Calculations on Ge4C (R3m) (+3% biaxial strain in the (0001) plane) with HSE06 yield an average volume per atom of 19.3 Å^3/atom. With optB88-vdW, we obtain for ScPtPdIn (F-43m) an average volume per atom of 17.8 Å^3/atom. Calculations on Pt2AuZn3 (P4/mmm) with PET-OMAD-S (machine-learned potential) yield an average volume per atom of 14.4 Å^3/atom. Calculations on In6N3PAs2 (P31m) (at 4 GPa) with HSE06 yield an average volume per atom of 20.1 Å^3/atom. Measurements on unstrained SrCO3 (Pnma) find a volume of 12.76 Å³/atom (diffraction). Calculations on strontium carbonate (SrCO3) (R3m) (-1.5% biaxial strain in the (11-20) plane) with PBEsol yield an average volume per atom of 12.4 Å^3/atom. With r²SCAN+D3(BJ), we obtain for HfZrS4 (P2/m) (-1% uniaxial strain along [010]) an average volume per atom of 22.7 Å^3/atom. With r²SCAN+SOC, we obtain for Ca2ZrTiN4 (P4mm) an average volume per atom of 14.7 Å^3/atom. With BEEF-vdW, we obtain for Sr2MnTeO6 (Fm-3m) (remark: not the ground state) an average volume per atom of 13.6 Å^3/atom. Calculations on HfNi2Si2 (I4/mmm) with LDA yield an average volume per atom of 13.0 Å^3/atom. In the lab, NbRu (P4/mmm) shows a volume of 15.21 Å³/atom (diffraction). Calculations on NbRu (P4/nmm) with SOGGA11 yield an average volume per atom of 16.0 Å^3/atom. In experiments on K2Se (Fm-3m), the volume is 37.69 Å³/atom (diffraction). With HSE06, we obtain for dipotassium selenide (K2Se) (Fdd2) an average volume per atom of 36.5 Å^3/atom. With r2SCAN, we obtain for La5AgS8 (F-43m) an average volume per atom of 30.4 Å^3/atom. Calculations on InNiF6 (R-3) (-1.5% uniaxial strain along [0001]) with PBEsol (remark: doubtful) yield an average volume per atom of 12.6 Å^3/atom. Calculations on GaGeP (P3m1) with PET-OMat-S (machine-learned potential) yield an average volume per atom of 21.9 Å^3/atom. Experiment gives PdSe2 (Pbca) a volume of 21.20 Å³/atom (diffraction). With LDA, we obtain for 1T-palladium diselenide an average volume per atom of 18.7 Å^3/atom. Calculations on AuInSn (P2/m) with PBEsol yield an average volume per atom of 22.6 Å^3/atom. With rVV10, we obtain for C2BiSbO6 (R3m) an average volume per atom of 13.6 Å^3/atom. Calculations on La2Br4ICl (Amm2) (at 1 GPa) with r2SCAN yield an average volume per atom of 31.4 Å^3/atom. Calculations on Rb2HgGeSe4 (I-42m) with SCAN+rVV10 yield an average volume per atom of 29.2 Å^3/atom. As measured, RbCaCO3F (P-62m) has a volume of 15.51 Å³/atom (293 K, diffraction). Calculations on RbCaCO3F (P-6m2) with vdW-DF3-opt2 yield an average volume per atom of 14.9 Å^3/atom. With LDA, we obtain for TlInCd2F4Cl2 (I4mm) (at 1 GPa) an average volume per atom of 19.1 Å^3/atom. With SevenNet-0 (machine-learned potential), we obtain for ZnMoN2 (P6_3/mmc) an average volume per atom of 9.7 Å^3/atom. With r2SCAN, we obtain for TaNbAsP (Pc) (+1.5% biaxial strain in the (010) plane) an average volume per atom of 17.1 Å^3/atom. Calculations on Y2O2Se (P-3m1) with r2SCAN yield an average volume per atom of 17.3 Å^3/atom.